According to PBEsol, HfTaPt10 (C2/m) (-3% biaxial strain in the (001) plane, other dimensions held) (remark: without LO-TO splitting) has a highest-frequency Γ mode without LO–TO splitting of 217 cm^-1.
According to GFN1-xTB (tight binding), WMoS3Se (P3m1) (+3.6% axial strain in the [0001] direction) (remark: doubtful: it relaxed to a cell whose proportions differ from the given one's by over 8%; without LO-TO splitting) has a highest-frequency Γ mode without LO–TO splitting of 419 cm^-1.
At the r2SCAN level, SnPb2Se3 (P-3m1) (remark: without LO-TO splitting) shows a highest-frequency Γ mode without LO–TO splitting of 155 cm^-1.
At the MACE-MPA-0 (machine-learned potential) level, Pb2ZrTiO6 (Cm) (remark: without LO-TO splitting) shows a highest-frequency Γ mode without LO–TO splitting of 684 cm^-1.
At the PBEsol level, In4Sn2TeS (I-4) (lattice parameters set to Ga4Sn2TeS values) (remark: without LO-TO splitting) shows a highest-frequency Γ mode without LO–TO splitting of 316 cm^-1.
According to HSE06, B3P2N (P3m1) (remark: without LO-TO splitting) has a highest-frequency Γ mode without LO–TO splitting of 1143 cm^-1.
According to r2SCAN, Y2ScInN4 (P4/mmm) (remark: without LO-TO splitting) has a highest-frequency Γ mode without LO–TO splitting of 501 cm^-1.
At the PBEsol level, LaY3Fe4C4 (I4mm) (remark: without LO-TO splitting) shows a highest-frequency Γ mode without LO–TO splitting of 575 cm^-1.
According to LDA, Ge3Si5 (R3m) (remark: without LO-TO splitting) has a highest-frequency Γ mode without LO–TO splitting of 499 cm^-1.
At the HISS+SOC level, RbHgAlF6 (P312) (lattice parameters set to RbHgGaF6 values) (remark: without LO-TO splitting) shows a highest-frequency Γ mode without LO–TO splitting of 553 cm^-1.
At the optPBE-vdW level, RuPtO4 (Cmmm) (at p = 2 GPa) (remark: without LO-TO splitting) shows a highest-frequency Γ mode without LO–TO splitting of 702 cm^-1.
At the PBEsol level, CaAg2SiS4 (I-42m) (remark: without LO-TO splitting) shows a highest-frequency Γ mode without LO–TO splitting of 502 cm^-1.
At the PBEsol level, Th3P4 (R-3m) (remark: without LO-TO splitting) shows a highest-frequency Γ mode without LO–TO splitting of 297 cm^-1.
In experiments on MgS (Fm-3m), the highest zone-centre phonon is 240 cm⁻¹ (infrared spectroscopy). According to WC, B3 MgS (remark: without LO-TO splitting) has a highest-frequency Γ mode without LO–TO splitting of 340 cm^-1.
According to HSE06, MgHfAu2 (Fm-3m) (lattice parameters set to MgHfPd2 values) (remark: without LO-TO splitting) has a highest-frequency Γ mode without LO–TO splitting of 275 cm^-1.
Measurements on SrO (Fm-3m) find a highest zone-centre phonon of 224 cm⁻¹. At the r2SCAN level, B1 SrO (remark: without LO-TO splitting) shows a highest-frequency Γ mode without LO–TO splitting of 214 cm^-1.